First-principles data

orthorhombic ZrGeO<sub>4</sub> in Cmmm
functional: LDA (VWN)
directionally averaged hole effective mass (harmonic mean): 1.691 m0

NaInO2 in C2/m, on the lattice of NaFeO2
functional: PBE
directionally averaged hole effective mass (harmonic mean): 1.091 m0

Sr4SSe3 in R-3m, -1% uniaxial strain along [11-20]
functional: PBE
directionally averaged hole effective mass (harmonic mean): 0.462 m0
E<sub>strained</sub> − E<sub>unstrained</sub>: 0.645 meV per atom
σ<sub>uniaxial</sub> (tensile > 0): -0.638 GPa

monoclinic ordered Ga<sub>0.75</sub>Al<sub>0.25</sub>As in Pm, (001) biaxial strain, ε = +1%
functional: PBEsol
directionally averaged hole effective mass (harmonic mean): 0.116 m0
E<sub>strained</sub> − E<sub>unstrained</sub>: 2.234 meV per atom
average in-plane stress (tensile positive): 1.573 GPa

rhombohedral ordered ZnS<sub>0.5</sub>Se<sub>0.25</sub>Te<sub>0.25</sub> in R3m
functional: PBE
remark: doubtful: the gap is so narrow that the bands may be inverted
directionally averaged hole effective mass (harmonic mean): 0.228 m0

tetragonal ordered PbZr<sub>0.5</sub>Hf<sub>0.5</sub>O<sub>3</sub> in P4mm
functional: PBEsol
directionally averaged hole effective mass (harmonic mean): 0.569 m0

rhombohedral ordered Ca<sub>0.5</sub>Sr<sub>0.5</sub>FI in R-3m
functional: PBE+D3
directionally averaged hole effective mass (harmonic mean): 0.676 m0

monoclinic Li<sub>6</sub>SiMoO<sub>8</sub> in Pm
functional: PBE
remark: doubtful
directionally averaged hole effective mass (harmonic mean): 6.088 m0

PbHgSe<sub>2</sub> (lead mercury selenide), 2D sheet, isotropic in-plane strain of +1.5%
functional: PBEsol
remark: doubtful: the gap is so narrow that the bands may be inverted
directionally averaged hole effective mass (harmonic mean): 0.065 m0

CsLiNb2O6 in R3m
functional: PBEsol
directionally averaged hole effective mass (harmonic mean): 1.846 m0

monoclinic InSe, at 1 GPa
functional: PBE+D3(BJ)
remark: doubtful: the gap is so narrow that the bands may be inverted
directionally averaged hole effective mass (harmonic mean): 0.208 m0
measured: InSe (gamma-rhombohedral, R3m) at ambient pressure: hole mass 0.17 m_e (along c, quoted measured value from earlier work)

hexagonal Al<sub>2</sub>BN<sub>3</sub> in P6<sub>3</sub>mc, at 4 GPa
functional: GLLB-SC
directionally averaged hole effective mass (harmonic mean): 0.893 m0

monoclinic ordered LuAl<sub>0.5</sub>Ga<sub>0.5</sub>O<sub>3</sub> in Cm
functional: PBEsol
remark: doubtful
directionally averaged hole effective mass (harmonic mean): 1.134 m0

monoclinic ordered Hf<sub>0.5</sub>Zr<sub>0.5</sub>O<sub>2</sub> in Pc, uniaxial strain ε = +0.8% along [010]
functional: SCAN
directionally averaged hole effective mass (harmonic mean): 1.998 m0

trigonal Ga<sub>5</sub>ScN<sub>6</sub> (gallium scandium nitride) in P3m1
functional: r²SCAN
directionally averaged hole effective mass (harmonic mean): 0.564 m0

rhombohedral LuAlO<sub>3</sub> (lutetium aluminum oxide) in R-3, using the ScAlO<sub>3</sub> cell parameters
functional: WC
remark: doubtful
directionally averaged hole effective mass (harmonic mean): 1.447 m0